DFT results

At the DFT (LDA) level, a (0001)-oriented beta-Ge₃N₄ surface in #176 (t_film = 4.6 Å) shows an IP of 6.3 eV.
According to DFT-PBE, ordered Ba₀.₅Sr₀.₅HfO₃ in #225 (remark: doubtful) has a harmonic average of the effective mass of holes over crystal directions of 1.266 m0.
According to DFT-PBEsol, Cr substituting for Fe in BaFe2Al9 in P6/mmm (1 in 4) has a DOS near EF (about ±0.4 eV) of 0.519 states/eV per atom, a spin polarisation near the Fermi level of -20.35 %, a net spin magnetic moment per cell of 3.309 μB and a largest single-site spin moment (m_max) of 1.613 μB.
At the r²SCAN+D3(BJ) level, a sheet of HfZrSe4 in P2/c (2 layers) shows an E_vac − E_CBM of 5.1 eV.
According to DFT (LDA), the (100) surface of Sn2CGe in Pmn21 (5.8 Å film) has a WF of 4.6 eV.
According to HSE06@PBE, the (11-20) surface of SiSn in P3m1 (8.5 Å film, hydrogen-capped) has an IP of 4.9 eV.
According to DFT-r2SCAN, LiLaGa₆ in #123 has a V/N of 19 Å3/atom.
At the DFT-r2SCAN level, Pd_Zn⁰ in RuPdZnPb in #99 (32-atom host supercell) shows a DOS near EF (about ±0.4 eV) of 0.485 states/eV per atom.
According to DFT-PBEsol, Sn_Al (site 2 of 2) in Al₂GaP₃ in #156 (1 of 8 replaced) (remark: doubtful) has a net spin magnetic moment per cell of 0.000 μB and a largest single-site spin moment (m_max) of 0.000 μB.
According to MACE-MPA-0 (machine-learned potential), Hf₃Ti₂CN₄ in #160 has a polycrystalline shear modulus in the Voigt-Reuss-Hill approximation of 162.8 GPa, an E_VRH of 406.4 GPa, an elastic stiffness coefficient c11 of 491.4 GPa, an elastic stiffness coefficient c12 of 167.2 GPa, an elastic stiffness coefficient c13 of 161.2 GPa and an elastic stiffness coefficient c33 of 458.7 GPa.
According to DFT-PBEsol, MgZnO2 in C2/m has a calculated Eg of 2.2 eV. When MgZnO2 (alloy, P63mc) is measured, the band gap is 4.5 eV (film).
At the MACE-MPA-0 (machine-learned potential) level, a (110)-oriented Ca₂SrPBi surface in #123 (t_film = 6.1 Å) shows a surface formation energy of 0.4 J/m^2.
According to DFT-PBEsol, As_Se (site 1 of 2) in ordered GeS₀.₅Se₁.₅ in #5 (dopant: As, 16.7%) (remark: doubtful: this method may have relaxed the cell to another structure than the given one) has a calculated largest energy gap near the Fermi level of 0.260 eV and a calculated occupied-unoccupied gap of 0.000 eV.
According to WC, Sn_Bi⁰ (next to 1 Sn and 3 Zn) in ZnSnBi₂ in #160 (28-atom host supercell) has a DOS near EF (about ±0.4 eV) of 0.254 states/eV per atom.
At the PBE+D3 level, a (110) slab of stishovite (SiO₂) (t_film = 9.0 Å) shows a calculated minimum direct energy gap of 3.416 eV. Experimentally, bulk SiO2 (P42/mnm) has an optical gap of 8.75 eV (single crystal, 290 K, optical absorption threshold).
At the r²SCAN+D3(BJ) level, Ga2TeSe in P63mc shows a unit cell dimension a of 3.918 Å and a lattice constant c of 16.52 Å.
According to optB88-vdW, V_Si⁰ in β-Si₃N₄ (42-atom host supercell) (remark: doubtful: the moment doesn't fit the electron count, so bands are partly filled on this k-mesh) has a net spin magnetic moment per cell of 3.758 μB and a largest single-site spin moment (m_max) of 0.853 μB.
According to DFT-r2SCAN, the (11-20) surface of Y2Ni2BiSb in R3m (9.1 Å film) has an E_vac − E_CBM of 3.4 eV.
At the PBEsol+D3(BJ) level, a nanosheet of ordered In₀.₅Ga₀.₅Se in #164 (2L) (remark: doubtful) shows an IP of 5.8 eV.
At the DFT (LDA) level, Hᵢ⁰ in spinel CdIn₂O₄ (28-atom simulation cell, with respect to the elemental phases) (remark: doubtful: it includes the strain energy of another functional's geometry) shows an E_f of 0.1 eV.
At the DFT-r2SCAN level, a (010)-oriented WMo₂AlN₄ surface in #8 (t_film = 7.7 Å) (remark: doubtful: it includes the strain energy of another functional's geometry) shows a surface formation energy of 1.5 J/m^2.
According to DFT-PBEsol, LiMgOs₂O₆ in #155 has a DOS near EF (about ±0.4 eV) of 0.545 states/eV per atom.
According to DFT-PBE, the (111) surface of Mg2Pb in Fm-3m (8.0 Å film) has an IP of 3.5 eV.
At the vdW-DF level, a (10-10) slab of hexagonal diamond (C) (hydrogen-terminated film, 17.4 Å thick) shows a calculated Eg of 2.9 eV. In the lab, bulk C (diamond, Fd-3m) shows a band gap of 5.5 eV.